[DFT-r2SCAN] ordered Mg₀.₂₅Cd₀.₅Zn₀.₂₅Te [No. 82]: volume = 33 Å³ per atom
[DFT-r2SCAN] iron gallium silicide Fe₃GaSi₂ [No. 164]: volume = 11 Å³ per atom
[DFT-r2SCAN] manganese platinum fluoride MnPtF₆ [No. 148]: volume = 13 Å³ per atom; vs experiment: volume = 13.30 Å³/atom (diffraction)
[r2SCANh] ordered Mg₀.₅Cd₀.₂₅Zn₀.₂₅Se [No. 121]: volume = 26 Å³ per atom
[r2SCAN+rVV10] Mg₂NF [No. 141]: volume = 11 Å³ per atom; vs experiment: volume = 11.00 Å³/atom (diffraction)
[DFT-r2SCAN] Zn2GeTe4 [I-4]: volume = 30 Å³ per atom
[DFT-r2SCAN] BeGeAs2 [I-42d]: volume = 20 Å³ per atom
[r2SCAN+rVV10] La12Co5Ru [C2/m]: volume = 30 Å³ per atom
[DFT-HSE06] orthorhombic perovskite SrZrO₃ [No. 62]: volume = 14 Å³ per atom; vs experiment: volume = 13.79 Å³/atom (diffraction)
[DFT-r2SCAN] Zr-Ni-In compound ZrNiIn [No. 189]: volume = 18 Å³ per atom
[r2SCAN+D4] Li-La-Ga compound Li₂LaGa₄ [No. 166]: volume = 19 Å³ per atom
[revTPSS] MgFeGe [P4/nmm]: volume = 15 Å³ per atom